Within Boltzmann equation in r2SCAN, tetragonal γ-AlLiO$_{2}$ is found to have a share of the lattice thermal conductivity that is tunnelling between modes at 300 K by the Boltzmann equation in r2SCAN of 2.77 %, a ratio of the lattice thermal conductivity in r2SCAN at 300 K in the best direction to that in the worst of 1.25, a lattice thermal conductivity in r2SCAN at 300 K in the worst direction of 17.2 W/(m K), a mean width of the phonons, as a share of their frequency, in r2SCAN at 300 K of 1.2 % and a mean lattice thermal conductivity at 300 K by the Boltzmann equation in r2SCAN of 18.66 W/(m K). Experimentally, AlLiO2 (P41212) has a thermal conductivity of 13.5 W/(m K) (300 K, experimental value quoted from Ortiz et al.).
Within HSE06 hybrid DFT, BiLa$_{3}$O$_{6}$ in Cmcm, No. 63 is found to have a calculated band gap of 4.49 eV.